Simulation summary

We ran r2SCAN meta-GGA on MgZr3Pt2PdIn2 (space group Cm) and found that its lattice parameter a is 7.407 Å, its length of lattice vector b is 13.16 Å and its lattice constant c is 3.556 Å.
We ran r²SCAN+D3(BJ) on Hf2ZrTi2S10 (space group C2/m) and found that its lattice parameter a is 30.72 Å, its length of lattice vector b is 3.552 Å, its lattice constant c is 5.783 Å, its ρ_calc is 4.551 g/cm^3, its average distance from each atom to its closest neighbor is 2.467 Å and its angle between the a and c axes of the conventional cell is 90.12 degrees.
When KAs (space group P2_12_12_1) is calculated with r2SCAN meta-GGA, the lattice parameter a is 6.442 Å, the length of lattice vector b is 6.701 Å and the lattice constant c is 11.62 Å. As measured, it has a = 6.425, b = 6.681, c = 11.602 Å (293 K, diffraction, on the paper's own axes).
We ran r2SCAN meta-GGA on Pb4SSe2Te (space group Cmmm) and found that its lattice parameter a is 8.785 Å, its length of lattice vector b is 12.43 Å and its lattice constant c is 4.396 Å.
We ran r2SCAN meta-GGA on Ca substituting for Cu in stannite Cu2CdSiTe4 (space group I-42m) (1 in 8) and found that its lattice parameter a is 6.240 Å, its lattice constant c is 12.04 Å, its mean dopant–neighbour distance over the 4 closest atoms is 2.979 Å and its change in cell volume per atom is 4.561 %.
We ran DFT (PBEsol) on a substitutional gallium impurity at the tin site (next to 2 Au, 3 Cu and 6 U) in U2CuAuSn2 (space group P-6m2) (x_Ga = 25%) and found that its lattice parameter a is 4.841 Å, its lattice constant c is 5.802 Å, its mean dopant–neighbour distance over the 11 closest atoms is 2.947 Å and its change in cell volume per atom is -2.626 %.
We ran r2SCAN meta-GGA on Ti2Rh2Ni2GaAl (space group P-4m2) and found that its lattice parameter a is 4.189 Å and its lattice constant c is 6.093 Å.
When a substitutional arsenic impurity at the tellurium site (next to 1 Cd and 3 Hg) in Cd3Hg2SeTe4 (space group R3m) (site fraction 1/16) is calculated with r2SCAN meta-GGA, the lattice parameter a is 4.556 Å, the lattice constant c is 56.02 Å, the mean dopant–neighbour distance over the 4 closest atoms is 2.582 Å and the change in cell volume per atom is -1.339 %.
We ran r²SCAN+D3(BJ) on a substitutional iodine impurity at the tellurium site (site 1 of 6) in In3SbTe6 (space group P2_1/m) (site fraction 1/24) and found that its lattice parameter a is 12.53 Å, its length of lattice vector b is 4.214 Å, its lattice constant c is 13.85 Å, its mean dopant–neighbour distance over the 5 closest atoms is 3.398 Å and its change in cell volume per atom is -0.985 %.
When scheelite-type ScVO4 (space group I4_1/a) is calculated with HSE06 hybrid DFT, the lattice parameter a is 4.837 Å and the lattice constant c is 10.64 Å.
When Ag3AsS4 (space group Pmn2_1) is calculated with r2SCAN meta-GGA, the lattice parameter a is 7.826 Å, the length of lattice vector b is 6.977 Å and the lattice constant c is 6.625 Å. As measured, it has a = 7.801, b = 6.973, c = 6.567 Å (diffraction, on the paper's own axes).
We ran r²SCAN+D3(BJ) on Nb2CSe2 (space group P-3m1) and found that its lattice parameter a is 3.317 Å, its lattice constant c is 9.030 Å, its ρ_calc is 6.865 g/cm^3, its average distance from each atom to its closest neighbor is 2.391 Å and its average interlayer spacing is 9.030 Å.
We ran r2SCAN meta-GGA on a substitutional manganese impurity at the cobalt site (next to 11 Co and 1 Cr) in CrCo8 (space group I4/mmm) (site fraction 1/24) (remark: doubtful: the cells may be in different spin or electronic states, so their differences needn't come from the stated change) and found that its lattice parameter a is 7.535 Å, its lattice constant c is 3.534 Å, its mean dopant–neighbour distance over the 12 closest atoms is 2.528 Å and its change in cell volume per atom is -0.161 %.
When TaSnPt2Se8 (space group Pm) is calculated with r²SCAN+D3(BJ), the lattice parameter a is 5.872 Å, the length of lattice vector b is 3.686 Å and the lattice constant c is 12.94 Å.
When a substitutional cobalt impurity at the palladium site (next to 4 Cr and 8 Pd) in CrPd6Ga (space group P4/mmm) (site fraction 1/24) is calculated with DFT (PBEsol), the lattice parameter a is 3.843 Å, the lattice constant c is 7.637 Å, the mean dopant–neighbour distance over the 12 closest atoms is 2.664 Å and the change in cell volume per atom is -0.885 %.
We ran r2SCAN meta-GGA on Sb substituting for Ge (site 2 of 13) in Ge13SiC2 (space group P1) (1 in 26) and found that its lattice parameter a is 3.866 Å, its length of lattice vector b is 6.621 Å, its lattice constant c is 13.01 Å, its mean dopant–neighbour distance over the 2 closest atoms is 2.402 Å and its change in cell volume per atom is 1.927 %.
When Zn substituting for Ga (site 3 of 6) in Ga6TeSe2S3 (space group P3m1) (1 in 18) is calculated with r²SCAN+D3(BJ), the lattice parameter a is 3.728 Å, the lattice constant c is 23.53 Å, the mean dopant–neighbour distance over the 4 closest atoms is 2.379 Å and the change in cell volume per atom is -1.126 %.
When Sn2Ge7Si7 (space group Pm) is calculated with r2SCAN meta-GGA, the lattice parameter a is 6.934 Å, the length of lattice vector b is 3.995 Å and the lattice constant c is 13.22 Å.
We ran DFT (PBEsol) on a substitutional thallium impurity at the indium site in L21 CrCo2In (site fraction 1/8) and found that its lattice parameter a is 5.894 Å, its mean dopant–neighbour distance over the 8 closest atoms is 2.583 Å and its change in cell volume per atom is 0.436 %.
We ran r2SCAN meta-GGA on Cu substituting for Cd (site 1 of 3) in MgCd7O8 (space group P3m1) (14.3% Cu) and found that its lattice parameter a is 7.113 Å, its lattice constant c is 5.474 Å, its mean dopant–neighbour distance over the 4 closest atoms is 1.967 Å and its change in cell volume per atom is -4.101 %.
When Ga substituting for Ge (site 2 of 2) in La8SiGe5 (space group I-4) (1 in 10) is calculated with r2SCAN meta-GGA, the lattice parameter a is 9.396 Å, the lattice constant c is 9.379 Å, the mean dopant–neighbour distance over the 8 closest atoms is 3.284 Å and the change in cell volume per atom is 0.020 %.
When Si (space group P2_1/m) is calculated with r2SCAN meta-GGA, the lattice parameter a is 6.634 Å, the length of lattice vector b is 3.848 Å and the lattice constant c is 14.76 Å.
When a substitutional carbon impurity at the nitrogen site (site 2 of 2) in In4N2PAs (space group R3m) (site fraction 1/8) is calculated with r2SCAN meta-GGA, the lattice parameter a is 3.846 Å, the lattice constant c is 39.13 Å, the mean dopant–neighbour distance over the 4 closest atoms is 2.237 Å and the change in cell volume per atom is 0.158 %.
When a substitutional copper impurity at the nickel site in CuAu-type NiPt (site fraction 1/16) is calculated with DFT (PBEsol), the lattice parameter a is 2.684 Å, the lattice constant c is 3.572 Å, the mean dopant–neighbour distance over the 12 closest atoms is 2.641 Å and the change in cell volume per atom is 0.189 %.